Computed values

Within DFT (PBEsol), MgHf2C [P63/mmc] (on the lattice of MgTi2C) is found to have a calculated band-gap energy of 0.00 eV.
Ba₃SrPb₂S₈ [C2] (lattice parameters set to Ba₃SrSn₂S₈ values) was studied in rev-vdW-DF2, where its calculated direct gap Eg,dir equals 1.467 eV.
Within PBEsol+DMFT, Cs₂NaRhF₆ [Fm-3m] is found to have a maximum PM-phase persistent d-shell moment of 0.018 μB and a largest instantaneous d-shell magnetic moment of 0.790 μB.
BaHOAt [C2/m] was studied in BEEF-vdW, where its average volume per atom equals 30.7 A^3/atom.
Within r2SCAN+D3(BJ), YScAl4 [F-43m] is found to have a ΔHf of -0.57 eV per atom.
Sr₂CaS₃ [P-3m1] was studied in r2SCAN meta-GGA, where its ΔHf equals -2.45 eV per atom.
Within r2SCAN meta-GGA, Zr₃In₂Zn [P4/mmm] is found to have a ΔHf of -0.38 eV per atom.
ScGaAl2N4 [Cm] (-1% uniaxial strain along [001]) was studied in DD-RSH-CAM, where its calculated direct gap Eg,dir equals 5.074 eV.
HfTeSe₂S₂ [P-1] was studied in rVV10, where its average volume per atom equals 25.8 A^3/atom.
Within r2SCAN meta-GGA, PdAg₃N [Pm-3m] is found to have a ΔHf of 0.48 eV per atom.
Within PET-MAD-S 1.6 (machine-learned potential), W₂MoAl [Ama2] is found to have an average volume per atom of 15.4 A^3/atom.
NiAu3 [P4/mmm] was studied in DFT (PBEsol), where its min. optical phonon freq. at Γ (imag. as negative) equals 75.75 cm^-1.
TiSe₂Br₂ [C2/m] was studied in rVV10, where its ΔHf equals -1.03 eV per atom.
CuHg₂GaTe₄ [I-42m] was studied in DFT (PBEsol), where its bulk modulus B equals 48 GPa.
TaNb3Se2 [P4mm] was studied in rVV10, where its min. optical phonon freq. at Γ (imag. as negative) equals 51.39 cm^-1.
Within HSE06 hybrid DFT, InPO₄ [Cmmm] is found to have an average volume per atom of 9.9 A^3/atom. When InPO4 (Cmcm) is measured, the volume is 11.75 Å³/atom (diffraction).
Zr₃PtNi₂Zn₃ [P-62m] was studied in r2SCAN meta-GGA, where its ΔHf equals -0.58 eV per atom.
Na₃WO₃F₃ [R3] (-1.2% uniaxial strain parallel to [0001]) was studied in r2SCAN meta-GGA, where its min. optical phonon freq. at Γ (imag. as negative) equals 128.5 cm^-1, its orientationally averaged electronic relative permittivity εr,∞ equals 2.399, its directionally averaged long-wavelength refractive index equals 1.549 and its ne − no equals -0.082.
Ba₃Zn₂Sb₄ [C2/m] was studied in HSE06 hybrid DFT, where its min. optical phonon freq. at Γ (imag. as negative) equals 49.58 cm^-1.
Within HSE06 hybrid DFT, PdSn [P6₃/mmc] is found to have an average volume per atom of 20.0 A^3/atom. Measurements on PdSn (Pnma) find a volume of 18.74 Å³/atom (diffraction).
Within HSE06 hybrid DFT, Mg₃ZnNi₂In₃ [P-62m] is found to have an electronic DOS in a window of about ±0.2 eV centered on the Fermi energy of 0.189 states/eV per atom.
CaPb₂SnTe₄ [P4/mmm] (under biaxial strain of -1.2% in the (001) plane) was studied in DFT (PBEsol), where its calculated direct gap Eg,dir equals 0.634 eV.
Mg2CdZnTe4 [Cm] was studied in BEEF-vdW, where its bulk modulus B equals 34 GPa.
Within N12, La₂AsS [P4/mmm] (remark: without LO-TO splitting) is found to have a highest Γ-point phonon frequency of 222 cm^-1.
Within HSE06 hybrid DFT, LaGa₂Cu₃O₆ [C2/m] is found to have an avg. distance from La to its 6 NNs of 2.398 angstrom and an avg. distance from Ga to its 6 NNs of 2.030 angstrom.
Within GAM, L21 TiPd₂In is found to have a ΔHf of -0.53 eV per atom.
CuIn₂AsSe₂ [I-4m2] (under biaxial strain of +3% in the (001) plane, other dimensions fixed) was studied in DFT (PBEsol), where its calculated band-gap energy equals 0.00 eV.
Hg₂SiSeS₃ [P1] was studied in WC, where its calculated band-gap energy equals 1.03 eV.
W4Nb3Mo [Cm] (+1.5% biaxial strain in the (001) plane) was studied in DFT (PBEsol), where its min. optical phonon freq. at Γ (imag. as negative) equals 139.8 cm^-1.
Within TM, Ti3Ir2CoAl3 [P-62m] is found to have an electronic DOS in a window of about ±0.2 eV centered on the Fermi energy of 0.455 states/eV per atom, a spin polarization near the Fermi level of 23.23 % and a maximum spin magnetic moment on a single atom of 0.438 μB.
LiScAuTl [F-43m] was studied in SCAN0, where its calculated band-gap energy equals 1.10 eV.
Within r2SCAN+D3(BJ), HfPt₂S₃Se₃ [P3m1] is found to have a calculated direct gap Eg,dir of 1.084 eV.